Computed values

compound, symmetry, case, method, volume [Å³ per atom], measured
Ca3LaFe4C4, I4mm, -0.5% biaxial strain in the (100) plane, GGA-PBEsol, 15.7, -
Au5Pt, No. 65, (100) in-plane biaxial strain of -2.4%, SevenNet-l3i5 (machine-learned potential), 17.5, -
AlIn3PNSb2, No. 6, -, HSE06, 24.8, -
Ta4GeC2P, No. 187, -, GGA-PBEsol, 13.6, -
Pb4SSe2Te, No. 25, -, GGA-PBEsol, 29.2, -
LaSeBr, P4/nmm, -, LDA, 26.1, -
AlGa2NP2, No. 119, (001) in-plane biaxial strain of -1.2%, rSCAN, 17.0, -
CoK2F2Br2, No. 12, (001) in-plane biaxial strain of +1%, CHGNet 0.3.0 (machine-learned potential), 23.7, -
Al4CO4, I-4, -, LDA, 11.5, Al4CO4 (Cmc21): volume 12.46 Å³/atom (diffraction)
ReWTa2P4, No. 187, -, r²SCAN, 14.9, -
BaSrCdAs2, Cmc21, -3% biaxial strain in the (001) plane, HSE06, 29.8, -
NaPSe2, No. 166, -, PET-OMat-S (machine-learned potential), 22.1, -
Sn7S2SeTe4, No. 160, -, GGA-PBEsol, 28.0, -
Cu2Al2SeSTe2, C2, -, PET-MAD-S 1.6+D3(BJ) (machine-learned potential), 23.0, -
Cu2Ca2NAs, No. 187, -, r²SCAN, 16.8, -
RhPd2Fe, No. 119, at 4 GPa, r²SCAN, 13.9, -
Zr3O, R-3c, -, HSE06, 17.8, volume 17.83 Å³/atom (diffraction)
RhF3, R-3c, -, GGA-PBEsol, 11.7, volume 11.64 Å³/atom (diffraction)
Bi4S3O4, No. 38, -, LDA, 18.3, -
Co3Ag3Se5S, No. 8, -, r²SCAN, 19.6, -
D019 Co3W, -, (10-10) in-plane biaxial strain of +1.5%, BEEF-vdW, 11.9, unstrained Co3W (P63/mmc): volume 11.69 Å³/atom (diffraction)
In3Ti5, No. 65, -, PET-OMat-S (machine-learned potential), 18.8, -
AgCu3LuMg, No. 160, -, r²SCAN, 16.1, -
BeZn4S5, I-4m2, -, HSE06, 18.7, -